Computed values

Crystal	Space group	System	measured	Method	Remark	Result
GaInNSb	Pmc2$_1$	+2% uniaxial deformation along [001]	-	MS2	-	DOS within ~0.2 eV of E$_F$ 0.117 states/eV per atom
Cu$_2$AgAl	P2/m	-	-	PET-OMat-S (machine-learned potential)	-	shear modulus (VRH average) 32.27 GPa; modulus of elasticity (Hill average) 88.62 GPa; Poisson's ratio (Hill) 0.373; polycrystalline longitudinal sound velocity 4.552 km s⁻¹; aggregate shear-wave velocity V$_S$ 2.049 km s⁻¹; elastic-constant Debye temperature T$_D$ 284.5 K
GeBiSb$_3$Te$_7$	P3m1	(0001)-plane biaxial strain: +1.5%	-	PBE0@PBE	doubtful: the step to a band edge, which was taken from another method's bands, may not hold here	calculated energy gap 0.97 eV
CaGeMoO6	P312	-	-	rVV10	-	volume 12.7 Å³ per atom
Y2ZnSe4	P3m1	at 1.5 GPa	-	PBEsol	-	volume 29.9 Å³ per atom
Ni$_6$Pd	R$\bar{3}$	-	-	PBE	-	volume 11.6 Å³ per atom
Ba2MnFeO6	P4/mmm	-2.4% uniaxial strain along [100], other dimensions held	-	PET-OMat-S (machine-learned potential)	-	ΔE vs. the undeformed cell 4.829 meV per atom; uniaxial stress (tension positive) -5.135 GPa
SnCsClI$_2$	Pmmm	-0.5% uniaxial deformation along [010]	-	LAK	-	hole conductivity effective mass (directional harmonic mean) 0.408 m₀
ordered Mg$_{0.25}$Zn$_{0.75}$O	P3m1	-1.6% uniaxial deformation along [1$\bar{1}$00]	-	PET-OMAD-S+D3(BJ) (machine-learned potential)	-	ΔE vs. the undeformed cell 1.048 meV per atom; uniaxial stress (tension positive) -1.755 GPa
GaCuSrP$_2$	I$\bar{4}$m2	-	-	PET-OMat-S (machine-learned potential)	-	formation energy -0.56 eV atom⁻¹
Al$_2$CuAg	R3m	(11$\bar{2}$0) plane strained biaxially by +2%, remaining dimensions unchanged	-	PBE	-	DOS within ~0.2 eV of E$_F$ 0.308 states/eV per atom; ΔE vs. the undeformed cell 8.250 meV per atom; mean in-plane stress (negative in compression) 4.069 GPa
PbTlCl$_2$Br	Pmma	-	-	HSE06@PBE	-	calculated energy gap 2.68 eV
Al$_3$Ag	P4/mmm	in the unit cell of CoAl$_3$	-	PBE	without LO-TO splitting	highest optical phonon frequency at Γ 388 cm^-1
wurtzite MgO	-	+0.8% uniaxial deformation along [11$\bar{2}$0]	-	MACE-MPA-0 (machine-learned potential)	-	ΔE vs. the undeformed cell 0.319 meV per atom; uniaxial stress (tension positive) 1.033 GPa
Li$_4$GeCS$_6$	Cm	-	-	PBE	-	elastic-constant Debye temperature T$_D$ 273.5 K
Mn$_9$PtFe$_2$	P4/mmm	uniaxial [100] strain of +3%, laterally clamped	-	SevenNet-0 (machine-learned potential)	-	ΔE vs. the undeformed cell 4.826 meV per atom; uniaxial stress (tension positive) 3.968 GPa
InBSb$_2$	P$\bar{4}$m2	(100)-plane biaxial strain: +2%	-	PBEsol	-	c-axis length 6.297 angstrom; ρ 5.922 g cm⁻³; average distance from each atom to its closest neighbor 2.473 angstrom; min. In–1NN distance 2.782 angstrom; distance from indium to the furthest atom in its first coordination sphere 2.788 angstrom; out-of-plane strain ε$_⊥$ for the (100) orientation -2.094 %
GeSi$_{11}$	Pmm2	+2% uniaxial deformation along [010]	-	Tersoff (force field)	-	frequency of the lowest Γ-point optical mode (negative values denote imaginary frequencies) 98.57 cm^-1
TiYO$_3$	Pm$\bar{3}$m	-	TiYO3 (Pnma): volume = 11.55 Å³/atom (293 K, diffraction)	r²SCAN	-	volume 11.5 Å³ per atom
layered TiLiO$_2$	R$\bar{3}$m	-	-	RPBE+SOC	-	DOS within ~0.2 eV of E$_F$ 0.402 states/eV per atom; ⟨v$_F$⟩ 3.798 10⁵ m/s
Na$_2$CO$_3$	C2/m	-	Na2CO3 (C2/m): highest zone-centre phonon = 1425 cm⁻¹ (film, 80 K, infrared absorption)	PBE	without LO-TO splitting	highest optical phonon frequency at Γ 1405 cm^-1
Sc$_5$Lu$_3$Se	P$\bar{6}$2m	in the unit cell of Lu$_3$Sc$_5$Te	-	PBE	-	calculated energy gap 0.00 eV
calcite-type CdCO$_3$	-	(0001)-plane biaxial strain: +4.5%	-	MS2	-	hole conductivity effective mass (directional harmonic mean) 1.672 m₀
SnAlTe$_2$	P4/mmm	in the unit cell of InSnTe$_2$	-	LDA	-	calculated energy gap 0.00 eV
Ni$_2$SeO	P4/mmm	P = 7.5 GPa	-	PET-OMat-S (machine-learned potential)	-	volume 12.9 Å³ per atom
TiPt2NiSi4	Pm	+1.6% biaxial strain in the (010) plane	-	PBEsol	-	DOS within ~0.2 eV of E$_F$ 0.621 states/eV per atom; ΔE vs. the undeformed cell 4.470 meV per atom; mean in-plane stress (negative in compression) 2.813 GPa
lacunar spinel AlMo$_4$S$_8$	F$\bar{4}$3m	(001)-plane biaxial strain: -1.5%	-	MACE-MPA-0 (machine-learned potential)	-	ΔE vs. the undeformed cell 3.914 meV per atom; mean in-plane stress (negative in compression) -2.337 GPa
Sn$_4$Ge$_2$HfSiO$_{16}$	Fmmm	-	-	r²SCAN	-	electron band mass 0.27 m₀
WO$_2$Cl$_2$	Pmc2$_1$	-3% uniaxial deformation along [100]	-	rev-vdW-DF2	-	distance from tungsten to the furthest atom in its first coordination sphere 1.796 angstrom; average lateral strain 0.110 %
Ti$_3$SrBa$_2$O$_9$	Pm	(001)-plane biaxial strain: +2.4%	-	B3LYP	-	calculated E$_g$ (direct) 4.095 eV
AlGa$_4$SbAs$_4$	R3m	-	-	PBEsol	-	ρ 5.051 g cm⁻³; average distance from each atom to its closest neighbor 2.469 angstrom; a 4.074 angstrom; c-axis length 49.91 angstrom; average of the 4 shortest interatomic distances from the Sb site 2.581 angstrom
CrAgO$_2$	R$\bar{3}$m	in the unit cell of NaCrO$_2$	-	r²SCAN	-	frequency of the lowest Γ-point optical mode (negative values denote imaginary frequencies) 82.26 cm^-1